DFT results

Calculations on InF3 (space group Pm-3m) (-3.6% biaxial strain in the (001) plane) with PBEsol yield an energy relative to the unstrained cell of 43.02 meV/atom and a mean in-plane stress, positive in tension of -11.42 GPa.

Calculations on CrFeCl<sub>4</sub> (space group Cm, No. 8) (biaxially strained by +2.4% in the (001) plane, cell otherwise fixed) with rev-vdW-DF2 yield a density of states within about 0.2 eV of the Fermi level of 0.676 states/eV per atom, a spin polarisation near the Fermi level of -51.78 %, a largest spin moment on one atom of 3.613 μB, an energy relative to the unstrained cell of 5.780 meV/atom and a mean in-plane stress, positive in tension of 1.936 GPa.

With SevenNet-l3i5+D3(BJ) (machine-learned potential), we obtain for Sc<sub>5</sub>YN<sub>6</sub> (space group P2/m, No. 10) a shear modulus (Hill average) of 138.3 GPa and a Young's modulus (Hill average) of 336.5 GPa.

Calculations on SiP<sub>2</sub>O<sub>7</sub> (space group P6<sub>3</sub>/m, No. 176) ((0001)-plane biaxial strain: +2%) with PBEsol yield a volume of 12 Å³ per atom. When unstrained SiP2O7 (P21/c) is measured, the volume is 10.88 Å³/atom (diffraction).